Calculated properties

With G₀W₀@r2SCAN, we obtain for InO (indium oxide) in I4/mmm (start: r²SCAN) a least direct gap by G0W0 from r2SCAN of 1.91 eV and an excess of the least direct gap over the band gap by G0W0 from r2SCAN of 0.00 eV. With r²SCAN, we obtain for Nd2MgTiO6 in P21/c a density of 6.37 g/cm³ and an energy above competing phases of -25 meV/atom. With G0W0 with spin-orbit coupling, we obtain for orthorhombic perovskite PbSrO₃ a theoretical band gap of 1.56 eV. In the lab, it shows a band gap of 1.76 eV (optical). Calculations on CaLu₂Se₄ (calcium lutetium selenide) in Pnma with HSE yield a theoretical band gap of 1.99 eV. With r2SCAN+rVV10, we obtain for the (010) surface plane of AgZnGaSe₃ (silver zinc gallium selenide) in Cm an ionization potential of 5.85 eV. Calculations on Hf16Mo16C33 in R3m (no spin) with r²SCAN yield a density of 10.71 g/cm³, a cohesive energy of 7.26 eV/atom and a states at Fermi level of 0.095 per eV per atom. Calculations on AlCdSbS in Pca2₁ with r2SCAN+rVV10 yield a volume of 26.7 Å³ per atom. With r²SCAN, we obtain for PdGe15Te8Se8 in P1 a density of 5.82 g/cm³, an energy above competing phases of 97 meV/atom, a cohesive energy of 3.23 eV/atom and a states at Fermi level of 0.14 per eV per atom.